At the GGA-PBEsol level, CoNi3Ge2Si2 (Amm2) shows a volume per atom of 11.9 Å3/atom.

At the WC level, TaMoSi2C4 (P3m1) (pressurized to 4 GPa) shows a mean density of states in a window of roughly ±0.2 eV centred on E_F of 0.393 states/eV per atom.

According to GGA-PBEsol, Sr2Si3 (Cmcm) (biaxially strained by +2.4% in the (001) plane) has a calculated bandgap energy of 0.00 eV.

At the PET-OMat-S+D3(BJ) (machine-learned potential) level, C7H9N (Fdd2) (pressurized to 1.5 GPa) shows a volume per atom of 8.1 Å3/atom. Experimentally, C7H9N (Fdd2) at ambient pressure has a volume of 9.48 Å³/atom (120 K, diffraction).

At the SevenNet-l3i5+D3(BJ) (machine-learned potential) level, SnTeS4 (P-1) (biaxially strained by -1% in the (100) plane) shows an E(ε) − E(0) of 0.947 meV per atom and an average in-plane stress (tensile positive) of -0.668 GPa.

According to optB86b-vdW, UFe2P2 (P4/nmm) (+1.5% biaxial strain in the (001) plane, other dimensions held) has a mean density of states in a window of roughly ±0.2 eV centred on E_F of 1.020 states/eV per atom, a spin polarization near the Fermi level of 49.11 % and a max. atomic spin moment m_s of 0.451 Bohr magnetons.

According to rVV10, TaNbHf2Se6Te2 (P3m1) has a formation enthalpy of -0.88 eV atom⁻¹.

According to HSE, W (tungsten) (Im-3m) (-2.25% strain along the [111] axis, no transverse cell relaxation) has a mean density of states in a window of roughly ±0.2 eV centred on E_F of 0.282 states/eV per atom and a Fermi-surface average of v_F of 10.39 10⁵ m/s.

At the r²SCAN level, SrBa2PbTe4 (P2/m) shows a bulk modulus B of 34 GPa.

According to LAK, Ga3BPAs2Sb (P1) (remark: doubtful: it includes the strain energy of another functional's geometry) has a formation enthalpy of -0.23 eV atom⁻¹.

According to AM05, PtCu3 (Pmm2) (remark: doubtful) has a Fermi-surface average of v_F of 6.516 10⁵ m/s.

At the HSE level, Cu2CdSiSSe3 (Cm) shows a calculated minimum direct band gap of 1.696 eV.